{"formula": "corundum-type Mg4Ta2O9", "sg": "P-3c1, no. 165", "experimental value": "highest zone-centre phonon = 823 cm⁻¹ (powder, 84 K, Raman scattering)", "xc": "revPBE+D3", "remark": "without LO-TO splitting", "highest optical phonon frequency at Γ [1/cm]": 803}